First-principles data

According to GGA-PBEsol, α-TiAu has a volume of 16.4 Å³ per atom. In the lab, TiAu (Pm-3m) shows a volume of 17.23 Å³/atom (diffraction).

At the GFN1-xTB (tight binding) level, GeSi2 in P3m1 shows a volume of 22.7 Å³ per atom.

According to PET-OMat-S (machine-learned potential), AgSbS2 in Pmmm (+2.4% biaxial strain in the (001) plane) has a volume of 26.0 Å³ per atom. Experiment gives unstrained AgSbS2 (C2/c) a volume of 23.17 Å³/atom (diffraction).

At the GGA-PBEsol level, HfFe2 in Fd-3m (spins ferromagnetic) shows a volume of 13.5 Å³ per atom.